Calculated properties

Sr₂MgGe₂O₇ in C2/c, #15 was studied in DFT (r2SCAN), where its computed bandgap energy equals 3.73 eV.

Within DD-r2SCANH, K₃Sc(O₂)₃ in R3̄c, #167 is found to have a computed bandgap energy of 6.57 eV.

KBiSc₂Se₆ in Cm, #8 was studied in HSE06+D3, where its computed bandgap energy equals 1.84 eV.

Sr3PbMn4O12 in Im-3m was studied in r2SCAN+U, where its computed bandgap energy equals 0.62 eV.

SnBrCl in R3̄, #148 was studied in r2SCAN+rVV10, where its computed bandgap energy equals 3.47 eV.

Within hybrid DFT (HSE06), lutetium(III) bromide in P6₃/mmc, #194 is found to have a computed bandgap energy of 4.52 eV.

Mn₂OSe in P4̄m2, #115 was studied in hybrid DFT (HSE06), where its computed bandgap energy equals 1.25 eV.

NeSrTa₂O₆ in Amm2, #38 was studied in hybrid DFT (HSE06), where its computed bandgap energy equals 3.96 eV.

VMoO5 in P4/n was studied in r2SCAN+U, where its computed bandgap energy equals 1.86 eV. Experiment gives it a band gap of 1.6 eV (photoacoustic spectroscopy).

Within hybrid DFT (HSE06), Cs₂RhF₅ in P4/mmm, #123 is found to have a computed bandgap energy of 2.56 eV.

YPaO₄ in I4₁/amd, #141 was studied in DD-r2SCANH with spin-orbit coupling, where its computed bandgap energy equals 5.05 eV.

Within hybrid DFT (HSE06), CsK2Lu3O6 in P-3m1 is found to have a computed bandgap energy of 4.08 eV.

ordered TlBa₀.₅Ca₀.₅PO₄ in P3̄m1, #164 was studied in hybrid DFT (HSE06), where its computed bandgap energy equals 5.08 eV.

Within hybrid DFT (HSE06), lutetium(III) telluride in R3̄m, #166 is found to have a computed bandgap energy of 1.49 eV.

Zr₁₃Co₈Au₆Sn₁₃ in R3, #146 was studied in DFT (r2SCAN), where its computed bandgap energy equals 0.78 eV.

Within hybrid DFT (HSE06), orthorhombic sodium perchlorate is found to have a computed bandgap energy of 7.52 eV.

Within an optimally tuned hybrid with spin-orbit coupling, ordered CaSe₀.₂₅S₀.₇₅ in P2/c, #13 is found to have a computed bandgap energy of 4.01 eV.

Within GW (G0W0 from r2SCAN), LiNbN₂ in P2₁/m, #11 (start: r²SCAN) is found to have a computed bandgap energy of 2.03 eV.

KCuTi2Se4 in R-3m was studied in r2SCAN+rVV10, where its computed bandgap energy equals 0.00 eV.

Within DFT (r2SCAN), ZrTlB in P-6m2 is found to have a computed bandgap energy of 0.00 eV.

Ac₃SbSe₂ in P6₃/mmc, #194 was studied in r2SCAN+rVV10, where its computed bandgap energy equals 0.00 eV.

Within r2SCAN+rVV10, Sr3Rh4Pd2Zn6 in I4/mmm is found to have a computed bandgap energy of 0.00 eV.

W2Br3Cl3 in P-62m was studied in HSE06+D3, where its computed bandgap energy equals 2.27 eV.

Mn₃InO₅ in R3m, #160 was studied in r2SCAN+U, where its computed bandgap energy equals 0.62 eV.